Calculated properties

We ran r2SCAN+rVV10 on Sc₂Ni₃ZnSb₃ (Imm2, no. 44) and found that its mean atomic volume is 18 Å3/atom.
When PtO (P4₂/mmc, no. 131) is calculated with r2SCAN meta-GGA, the mean atomic volume is 13 Å3/atom. In the lab, it shows a volume of 12.34 Å³/atom (diffraction).
We ran r2SCAN meta-GGA on Mg2CuZn3 (R-3m) and found that its mean atomic volume is 15 Å3/atom.
We ran r2SCAN meta-GGA on BaPd₂P₂ (P4/mmm, no. 123) and found that its mean atomic volume is 21 Å3/atom.
When ordered Sb₂Se₀.₇₅S₂.₂₅ (P1̄, no. 2) is calculated with HSE06+D3, the mean atomic volume is 24 Å3/atom.
When GeS₂ (P4₂/nmc, no. 137) is calculated with r2SCAN+rVV10, the mean atomic volume is 22 Å3/atom. When GeS2 (I-42d) is measured, the volume is 22.88 Å³/atom (diffraction).
When Ti₂Os₃Si (P6₃/mmc, no. 194) is calculated with r2SCAN meta-GGA, the mean atomic volume is 15 Å3/atom.
When LiY₂Rh₂ (P4/mbm, no. 127) is calculated with DFT (PBEsol), the mean atomic volume is 20 Å3/atom.
When YSc₂Ru₅Si (R3̄m, no. 166) is calculated with r2SCAN meta-GGA, the mean atomic volume is 16 Å3/atom.
We ran r2SCAN meta-GGA on Dy₁₅AsO₂₄ (P1, no. 1) and found that its mean atomic volume is 15 Å3/atom.
When Tl₃YO₆ (Ia3̄, no. 206) is calculated with HSE06 hybrid DFT, the mean atomic volume is 15 Å3/atom.
When BaSi (Pnma, no. 62) is calculated with r2SCAN meta-GGA, the mean atomic volume is 31 Å3/atom. In the lab, BaSi (Cmcm) shows a volume of 30.97 Å³/atom (diffraction).